Computed values

We ran hybrid DFT (HSE06) on VO2F (Cc) and found that its theoretical least direct gap is 2.97 eV. When KGaSe2 (C2/c) is calculated with hybrid DFT (HSE06), the theoretical least direct gap is 3.43 eV. When Au3InBi2 (P3m1) is calculated with DFT (r2SCAN), the theoretical band gap is 0.00 eV. When layered perovskite strontium pyroniobate (Cmc21) is calculated with r²SCAN, an upper bound, the depth of the polar well is 4.3 meV per atom and the barrier to reversing the polarisation is 4.3 meV per atom. When La2O2Te (I4/mmm) is calculated with DFT (r2SCAN), the density is 6.47 g/cm³ and the energy above competing phases is -220 meV/atom. When InAl2AsTe3 (Pmm2) is calculated with the Wannier-Mott model (on r²SCAN's masses and permittivity), the binding energy of the exciton by the Wannier-Mott model is 0.021 eV and the radius of the exciton by the Wannier-Mott model is 41.0 Å. When MoAlB3 (Cmcm) is calculated with DFT (r2SCAN), the magnetic moment is 0.00 μB per atom. When CuAuAl4 (I41/amd) is calculated with DFT (r2SCAN), the width of the clear window above the lowest plasmon is 0.00 eV, the width of the hyperbolic range of photon energy is 0.00 eV, the chroma C* is 27, the lightness L* is 62, the redness a* is 16 and the yellowness b* is -22. When Ti2RhB2 (Cmmm) is calculated with DFT (r2SCAN), the density is 6.65 g/cm³, the energy above competing phases is 19 meV/atom, the cohesive energy is 6.41 eV/atom and the states at Fermi level is 0.47 per eV per atom. We ran r²SCAN+rVV10 on Tl2SiP2 (Ibam) and found that its magnetic moment is 0.00 μB per atom. We ran DFT (PBEsol) on KHg2Tl2 (I4/mmm) and found that its logarithmic mean energy of the phonons that couple is 2.3 meV, its London penetration depth without defects is 64 nm, its coherence length without defects is 82 nm, its spread of the superconducting gap over the Fermi surface is 38 % and its product of λ and the phonons' mean square energy is 26 meV². When lead magnesium tungstate (R-3) (temperature: 600, bands: hse06, doping: 21) is calculated with Boltzmann transport at a constant relaxation time (r²SCAN's bands fitted to HSE06's, with spin-orbit coupling), the Seebeck coefficient with 10²¹ electrons per cm³ at 600 K from the bands alone is -154 μV/K, the conductivity mass with 10²¹ electrons per cm³ at 600 K is 1.58 mₑ, the complexity factor with 10²¹ electrons per cm³ at 600 K is 2.8, the peak power factor with electrons at 600 K for 10 fs is 42.0 μW/(cm K²), the peak power factor with electrons at 600 K for 10 fs along the best axis is 51.0 μW/(cm K²) and the ratio of the best axis's peak power factor with electrons at 600 K to the worst axis's at that doping is 1.4. When Zr4Ni3CuPb4 (P-43m) is calculated with DFT (r2SCAN), the theoretical band gap is 0.00 eV. When AuBO3 (C2/m) is calculated with DFT (r2SCAN), the formation energy is -1.16 eV per atom. We ran Boltzmann equation in r²SCAN on Ca3Co(CN)3 (P63/m) (temperature: 300) and found that its mean lattice thermal conductivity at 300 K by the Boltzmann equation in r2SCAN is 2.07 W/(m K). When lithium zirconium chloride (P-31m) is calculated with hybrid DFT (HSE06), the theoretical band gap is 4.50 eV. When Ba3SrB8S16 (P422) is calculated with DFT (r2SCAN), the formation energy is -1.11 eV per atom. When La2Ga2Br (P63/mmc) is calculated with r²SCAN+rVV10, the density is 6.28 g/cm³, the energy above competing phases is 8 meV/atom, the cohesive energy is 4.41 eV/atom and the states at Fermi level is 0.35 per eV per atom. We ran r²SCAN, from the optical spectrum on KMo6S8 (R-3) (wavelength: 555, thickness: 200) and found that its plasma energy of the free electrons is 1.43 eV. We ran vdW-DF3-opt2 on Li(NH3)NO3 (P1) and found that its density is 1.68 g/cm³. We ran r²SCAN+rVV10 on Li2MgSnTe4 (Pmn21) and found that its formation energy is -0.76 eV per atom. We ran DFT (r2SCAN) on BaSO4 (I41/amd) (remark: without LO-TO splitting) and found that its highest zone-center phonon is 1149 cm⁻¹. In the lab, BaSO4 (Pnma) shows a highest zone-centre phonon of 1166 cm⁻¹ (295 K, Raman spectroscopy). When CaAc2Te7 (Cmmm) is calculated with r²SCAN+rVV10, the formation energy is -1.36 eV per atom. When Sr2RuIr3 (R-3m) is calculated with DFT (r2SCAN), the volume is 19.1 Å³ per atom. When Ca4TiGe3N8 (P-4) is calculated with r²SCAN, quasi-harmonic to first order, the thermal expansion along c at 300 K by r2SCAN is 12.9 10⁻⁶/K. When LaBC5 (Amm2) is calculated with DFT (PBEsol), the mean linear thermal expansion at 300 K in the full quasi-harmonic approximation by PBEsol is 5.4 10⁻⁶/K and the share of the other modes' expansion at 300 K that stiffening modes cancel, by PBEsol is 0.0 %. We ran DFT (r2SCAN) on magnesium indium selenide (P-1) and found that its electronic permittivity is 6.01, its lowest optical vibration at Γ is 27 cm⁻¹ and its highest vibration at Γ, with the longitudinal shift is 310 cm⁻¹. We ran hybrid DFT (HSE06) on 2H-barium nickelate (P63/mmc) and found that its theoretical least direct gap is 3.25 eV. We ran DFT (r2SCAN) on Tl2Cu2Sn3Se8 (C2/m) and found that its formation energy is -0.38 eV per atom. We ran DFT (r2SCAN) on Pt2Cu7Al7 (C2/m) and found that its volume is 14.1 Å³ per atom. We ran r²SCAN with independent particles and r²SCAN's gap on KGeSiH (P3m1) and found that its electronic permittivity by independent particles is 8.27 and its spread of the onset of absorption between polarisations is 0.38 eV. When K2PbW2O8 (R-3m) is calculated with hybrid DFT (HSE06), the theoretical least direct gap is 5.22 eV and the theoretical band gap with spin-orbit coupling is 4.53 eV.